Simulation summary

tetragonal LiZr2Rh3 [No. 123] by r2SCAN meta-GGA => theoretical band gap 0.00 eV
Cu2Al2Te3S [C2] by HSE06 hybrid DFT => theoretical band gap 2.10 eV
AlN [Fm-3m] by HSE06 hybrid DFT => theoretical band gap 6.08 eV [measured: AlN (wurtzite, P63mc): band gap = 6.2 eV (298 K)]
tetragonal NdCo2Ge2 [No. 139] by r2SCAN+rVV10 (remark: 4f levels left out) => theoretical band gap 0.00 eV
alpha-BaZn2As2 [Pnma] by HSE06 hybrid DFT => theoretical band gap 0.82 eV [measured: BaZn2As2 (tetragonal ThCr2Si2-type (beta), I4/mmm): band gap = 0.23 eV (ceramic, four-probe dc conductivity)]
orthorhombic Cu2SiS3 [No. 36] by HSE06 hybrid DFT => theoretical band gap 2.41 eV [measured: Cu2SiS3 (Cc): band gap = 2.56 eV (powder)]
titanite-type CaAlTaO5 by r2SCAN meta-GGA => theoretical band gap 4.49 eV
orthorhombic HfMnSi [No. 62] by r2SCAN meta-GGA => theoretical band gap 0.00 eV
orthorhombic Ba3InN [No. 74] by HSE06 hybrid DFT => theoretical band gap 0.00 eV
tetragonal YNiSi [No. 129] by r2SCAN meta-GGA => theoretical band gap 0.00 eV
chalcopyrite CdSiAs2 by HSE06+D3 => theoretical band gap 1.69 eV [measured: band gap = 1.55 eV (chalcopyrite, at Γ)]
tetragonal MgCd2ZnTe4 [No. 82] by HSE06 hybrid DFT => theoretical band gap 2.08 eV